{"formula": "Na3BiO(OH)4·2H2O", "sg": "P-1", "xc": "HSE", "calculated minimum direct energy gap [eV]": 5.48, "calculated band gap with SOC [eV]": 5.06}
{"formula": "tetragonal scheelite BVO", "xc": "HSE", "calculated minimum direct energy gap [eV]": 3.37}
{"formula": "Cu2BeSnTe4", "sg": "I-42m", "xc": "HSE", "calculated minimum direct energy gap [eV]": 0.41}
{"formula": "BaSr3O4", "sg": "Cmmm", "xc": "HSE", "calculated minimum direct energy gap [eV]": 4.16, "calculated band gap with SOC [eV]": 4.11}
{"formula": "Mg7SiN6", "sg": "Ibam", "xc": "r²SCAN", "calculated minimum direct energy gap [eV]": 2.40}
{"formula": "BaCr2O4", "sg": "Pmmn", "xc": "HSE", "calculated minimum direct energy gap [eV]": 4.10, "calculated band gap with SOC [eV]": 3.75}
{"formula": "Ag7Hf6F31", "sg": "R-3", "xc": "r2SCAN0", "calculated minimum direct energy gap [eV]": 5.97, "mass density [g/cm³]": 7.43, "E_hull (compound itself excluded from the hull) [meV per atom]": -12}
{"formula": "AlSiSe3", "sg": "P-31m", "xc": "HSE", "calculated minimum direct energy gap [eV]": 3.00}
{"formula": "CdBeS2", "sg": "I-42d", "xc": "r²SCAN", "calculated minimum direct energy gap [eV]": 2.97}
{"formula": "BeGa2Te4", "sg": "I-4", "xc": "r2SCANh", "calculated minimum direct energy gap [eV]": 2.03, "calculated band gap with SOC [eV]": 1.45, "mass density [g/cm³]": 5.44, "E_hull (compound itself excluded from the hull) [meV per atom]": -6}
{"formula": "caesium bismuthide", "sg": "Fm-3m", "xc": "HSE", "calculated minimum direct energy gap [eV]": 1.40}
{"formula": "Sr2OTe", "sg": "P4/nmm", "xc": "HSE", "calculated minimum direct energy gap [eV]": 1.97, "calculated band gap with SOC [eV]": 1.89}
{"formula": "ordered Hg0.2Cd0.8S", "sg": "R3m", "xc": "HSE", "calculated minimum direct energy gap [eV]": 1.50, "mass density [g/cm³]": 5.26, "E_hull (compound itself excluded from the hull) [meV per atom]": 3, "measured": "Hg0.2Cd0.8S (phase not stated): density 5.492 g/cm³ (orthorhombic, X-ray density from lattice parameters)"}
{"formula": "K2NaGaP2", "sg": "Ibam", "xc": "HSE", "calculated minimum direct energy gap [eV]": 2.12, "mass density [g/cm³]": 2.52, "E_hull (compound itself excluded from the hull) [meV per atom]": -46, "measured": "density 2.521 g/cm³ (orthorhombic, X-ray density)"}
{"formula": "Ba3Sn2", "sg": "P43212", "xc": "HSE", "calculated minimum direct energy gap [eV]": 0.92, "calculated band gap with SOC [eV]": 0.71}
{"formula": "AgZn2InTe4", "sg": "I-42m", "xc": "HSE06+D3", "calculated minimum direct energy gap [eV]": 1.66, "calculated band gap with SOC [eV]": 1.38, "mass density [g/cm³]": 6.01, "E_hull (compound itself excluded from the hull) [meV per atom]": 8}
{"formula": "Mg2GeO4", "sg": "Fd-3m", "xc": "HSE", "calculated minimum direct energy gap [eV]": 5.22, "measured": "Mg2GeO4 (spinel, Fd-3m): optical gap 5.1 eV (film, spectroscopic ellipsometry)"}
{"formula": "chalcopyrite AgInS2", "sg": "I-42d", "xc": "HSE", "calculated minimum direct energy gap [eV]": 1.47, "measured": "band gap 1.87 eV (chalcopyrite, 300 K)"}
{"formula": "samarium oxymolybdate", "sg": "C2/c", "xc": "HSE", "remark": "4f levels left out", "calculated minimum direct energy gap [eV]": 3.69, "calculated band gap with SOC [eV]": 3.67}
{"formula": "PtSnTe", "sg": "P213", "xc": "HSE", "calculated minimum direct energy gap [eV]": 0.52, "calculated band gap with SOC [eV]": 0.28}
{"formula": "Bi3InO6", "sg": "Cmc21", "xc": "r2SCANh", "calculated minimum direct energy gap [eV]": 3.22, "calculated band gap with SOC [eV]": 2.81, "mass density [g/cm³]": 8.75, "E_hull (compound itself excluded from the hull) [meV per atom]": 94}
{"formula": "Sr2YSbO6", "sg": "P21/c", "xc": "HSE", "calculated minimum direct energy gap [eV]": 5.92, "calculated band gap with SOC [eV]": 5.86, "mass density [g/cm³]": 5.73, "E_hull (compound itself excluded from the hull) [meV per atom]": -63}
{"formula": "lanthanum oxytelluride", "sg": "I4/mmm", "xc": "HSE", "calculated minimum direct energy gap [eV]": 3.06, "calculated band gap with SOC [eV]": 2.58, "mass density [g/cm³]": 6.52, "E_hull (compound itself excluded from the hull) [meV per atom]": -206}
{"formula": "ordered ZnTe0.8S0.2", "sg": "Imm2", "xc": "HSE", "calculated minimum direct energy gap [eV]": 2.00, "calculated band gap with SOC [eV]": 1.80}
{"formula": "Ca2ZnGe2O7", "sg": "P-421m", "xc": "HSE", "calculated minimum direct energy gap [eV]": 4.92, "calculated band gap with SOC [eV]": 4.91}
{"formula": "ordered BeTe0.6Se0.4", "sg": "I-4m2", "xc": "HSE", "calculated minimum direct energy gap [eV]": 2.71}
{"formula": "Cd2SiS4", "sg": "I-4", "xc": "HSE", "calculated minimum direct energy gap [eV]": 3.40, "mass density [g/cm³]": 3.84, "E_hull (compound itself excluded from the hull) [meV per atom]": 31}
{"formula": "cadmium selenide", "sg": "P63mc", "xc": "r²SCAN", "calculated minimum direct energy gap [eV]": 1.06, "measured": "CdSe (hexagonal, P63mc): band gap 1.74 eV"}
{"formula": "digallium pentatelluride", "sg": "C2/m", "xc": "HSE", "calculated minimum direct energy gap [eV]": 1.08, "calculated band gap with SOC [eV]": 0.69, "measured": "Ga2Te5 (I4/m): smallest direct gap 1.36 eV (film, optical absorption corrected for scattering)"}
{"formula": "dolomite calcium magnesium carbonate", "sg": "R-3", "xc": "HSE", "calculated minimum direct energy gap [eV]": 7.68}
{"formula": "mullite-type Bi2Fe4O9", "xc": "HSE", "calculated minimum direct energy gap [eV]": 3.60, "calculated band gap with SOC [eV]": 3.56, "measured": "band gap 2.1 eV (approximate value); Bi2Fe4O9 (Pbam): smallest direct gap 2.8 eV (film, optical)"}
{"formula": "Sc2SeS2", "sg": "Immm", "xc": "HSE06+D3", "calculated minimum direct energy gap [eV]": 2.48, "mass density [g/cm³]": 3.58, "E_hull (compound itself excluded from the hull) [meV per atom]": 27}